Calculated properties

HSE06 hybrid DFT run on wurtzite BeSe (P6_3mc) finished: theoretical energy gap = 4.1 eV; vs observed: BeSe (adamantine, F-43m): band gap 4.3 eV (300 K)
HSE06 hybrid DFT run on AgCuInGaSe4 (I-4), +3% biaxial strain in the (100) plane finished: theoretical energy gap = 1.0 eV
MS-B86bl run on Ca1 Co1 Ga4 Ni2 (R-3m) finished: theoretical energy gap = 0.0 eV
HISS run on Fe1 Pb1 Sn1 (Ima2), AFM stacking of FM (110) layers finished: theoretical energy gap = 0.0 eV
HSE12 run on As1 Gd1 O4 (I4_1/a) finished: theoretical energy gap = 6.5 eV
SG4 run on In5N3As2 (C2) finished: theoretical energy gap = 0.0 eV
DFT-LDA run on Cu1 Ir1 Ti2 Zr2 (P4/mmm) finished: theoretical energy gap = 0.0 eV
HSE06 hybrid DFT run on As1 Ga6 Sb5 (C222) finished: theoretical energy gap = 0.7 eV
DFT (PBEsol) run on ZnIn2GeO6 (R3), -0.8% uniaxial strain along [0001] finished: theoretical energy gap = 1.5 eV
HSE06 hybrid DFT run on 21H-SiC (P3m1), +1% biaxial strain in the (0001) plane finished: theoretical energy gap = 2.5 eV; vs observed: unstrained SiC (6H): band gap 3.02 eV (below 5 K)
DFT (PBEsol) run on rhombohedral BiFeO3 (R3c) finished: theoretical energy gap = 0.8 eV
HSE06+D3 run on C1 I4 (I-42m), under uniaxial strain of +1.6% in the [110] direction finished: theoretical energy gap = 2.1 eV
r2SCAN meta-GGA run on Al1 Ga1 Ni1 Pt2 Ti1 (Pmm2), ordered Pmm2 structure with 100% unlike-atom pairs finished: theoretical energy gap = 0.0 eV
MS2 run on MnNiTe2O8 (P-3m1), on the lattice of MnNiSe2O8 (remark: doubtful: the run may have ended in a false, metastable or unconverged electronic or spin state) finished: theoretical energy gap = 0.0 eV
r2SCAN meta-GGA run on Ca3 Ge1 O1 (Imma) finished: theoretical energy gap = 0.4 eV; vs observed: band gap 0.8 eV (powder, diffuse reflectance)
HSE06 hybrid DFT run on S2 Sn1 (Fd-3m) finished: theoretical energy gap = 2.1 eV; vs observed: S2 Sn1 (hexagonal, P-3m1): band gap 2.3 eV
MS-PBEl run on rhombohedral BiAlO3, +0.5% biaxial strain parallel to (11-20) finished: theoretical energy gap = 3.2 eV
HSE06 hybrid DFT run on Pd5 Ti3 (P4/mmm), at 5 gigapascals finished: theoretical energy gap = 0.0 eV
WC run on Ba1 Hg1 In1 (C2/m), lattice fixed to that of BaZnIn finished: theoretical energy gap = 0.0 eV
HSE06 hybrid DFT run on Al4 C4 Si1 (P6_3mc), at 4.5 gigapascals finished: theoretical energy gap = 2.0 eV; vs observed: Al4 C4 Si1 (hexagonal wurtzite-type Al4 C4 Si1, P63mc) at ambient pressure: band gap 2.5 eV (phase modulated spectroscopic ellipsometry)
HSE06 hybrid DFT run on Cu1 Mo1 Ti6 (Pmmm) finished: theoretical energy gap = 0.0 eV
DFT (PBEsol) run on Cu3 Pt1 Rh3 (R3m) finished: theoretical energy gap = 0.0 eV
HSE06 hybrid DFT run on C1 Mn2 (Pnnm), collinear uudd ordering finished: theoretical energy gap = 0.0 eV
HSE06 hybrid DFT run on Al1 In2 N2 P1 (P3m1) finished: theoretical energy gap = 0.0 eV